ordered Sn0.25Si0.75 in #160 by HSE06@PBE -> theoretical direct gap Eg,dir 0.815 eV
ordered CsSnBr1.5I1.5 in #47, under biaxial strain of -0.75% in the (001) plane by DFT-PBE -> theoretical direct gap Eg,dir 0.323 eV; vs expt.: unstrained CsSnBr1.5I1.5 (alloy, Pm-3m): band gap 1.56 eV (diffuse reflectance)